First-principles data

## eskolaite (Cr2O3)
DFT-PBE results
remark: in its own antiferromagnetic order
net magnetic moment: 0.0 μB/atom

## zinc-blende AsGa
r2SCAN+rVV10 results
calculated band gap: 1.0 eV
expt.: band gap 1.5 eV (0 K)

## As3Rh [Im-3, #204]
B3LYP results
lattice constant a: 8.611 Å
expt.: a = 8.443 Å

## hexagonal LuMnO3 [P63cm, #185]
r2SCAN+U results
bulk modulus: 175 GPa